{"compound": "α-GeSe", "method": "DD-r²SCANH", "calculated minimum direct band gap [eV]": 1.415, "expt.": "smallest direct gap 1.21 eV (orthorhombic layered, 300 K, photoreflectance)"}
{"compound": "orthorhombic Ge5C", "space_group": "Imm2", "method": "r2SCAN", "electronic DOS in a window of about ±0.4 eV centered on the Fermi energy [states/eV per atom]": 0.058, "ω_max(Γ) of the simulation cell [cm-1]": 642.4}
{"compound": "hexagonal ordered Ba0.75Sr0.25GaSi", "space_group": "P-6m2", "method": "HISS", "calculated VBM–CBM gap [eV]": 0.00}
{"compound": "orthorhombic Pb3Ge5", "space_group": "Amm2", "system": "+1.5% biaxial strain in the (010) plane", "method": "SCAN", "electronic DOS in a window of about ±0.2 eV centered on the Fermi energy [states/eV per atom]": 0.209}
{"compound": "Pd2Au3In3", "space_group": "P-62m", "method": "HSE06", "atomic volume [Å³/atom]": 18.4}
{"compound": "tetragonal Li3UO4", "space_group": "I4/mmm", "method": "MACE-MPA-0 (machine-learned potential)", "formation enthalpy [eV/atom]": -2.72}
{"compound": "tetragonal Ba4H4At3Br", "space_group": "I4mm", "method": "r2SCAN", "hole effective mass mh* harmonically averaged over directions [m_e]": 0.670}
{"compound": "In5AlN3As3", "space_group": "P3m1", "method": "r2SCAN", "formation enthalpy [eV/atom]": -0.08}
{"compound": "tetragonal Ti4Pt4PbSi3", "space_group": "I-42m", "method": "PBEsol", "remark": "without LO-TO splitting", "top zone-centre optical mode [cm-1]": 356}
{"compound": "trigonal TiNbNi2Zn2", "space_group": "P-3m1", "system": "+1% uniaxial strain along [1-100]", "method": "r2SCAN", "a-axis length [Å]": 4.282, "c [Å]": 5.105, "calculated density [g cm⁻³]": 8.021, "nearest-neighbor distance averaged over all atoms [Å]": 2.489, "shortest Ti nearest-neighbour distance [Å]": 2.553, "maximum first-shell bond length around titanium [Å]": 2.807}
{"compound": "rhombohedral ordered ScTe0.5S0.5", "space_group": "R3m", "system": "+2% biaxial strain in the (11-20) plane", "method": "r2SCAN", "lowest zone-centre optic mode frequency (negative when imaginary) [cm-1]": 131.5}
{"compound": "pyrochlore Lu2Zr2O7", "space_group": "Fd-3m", "method": "PBE0", "calculated minimum direct band gap [eV]": 4.806}
{"compound": "orthorhombic ordered BeTe0.5Se0.5", "space_group": "Cmmm", "method": "PET-MAD-S 1.6 (machine-learned potential)", "G_VRH [GPa]": 33.21, "Hill-averaged Young's modulus [GPa]": 83.94, "ω_max(Γ) of the simulation cell [cm-1]": 536.0, "alloy formation enthalpy from the P42/mnm parent compounds BeSe and BeTe [meV atom⁻¹]": 20.97, "Hill-averaged Poisson ratio": 0.264, "aggregate compressional wave velocity VP [km/s]": 4.802}
{"compound": "rhombohedral Y2CuTe", "space_group": "R3m", "method": "PBEsol", "bulk modulus B0 [GPa]": 65}
{"compound": "Fe2P-type Pd2Ge", "method": "r2SCAN", "a-axis length [Å]": 6.682, "c [Å]": 3.500, "calculated density [g cm⁻³]": 10.51, "nearest-neighbor distance averaged over all atoms [Å]": 2.530, "shortest Pd nearest-neighbour distance [Å]": 2.479, "maximum first-shell bond length around palladium [Å]": 2.909, "expt.": "a = 6.712, c = 3.408 Å (Fe2P type), density 10.69 g/cm³ (Fe2P type, X-ray density)"}
{"compound": "monoclinic CoB2O4", "space_group": "C2/c", "method": "r2SCAN", "remark": "not the ground state", "calculated VBM–CBM gap [eV]": 0.67}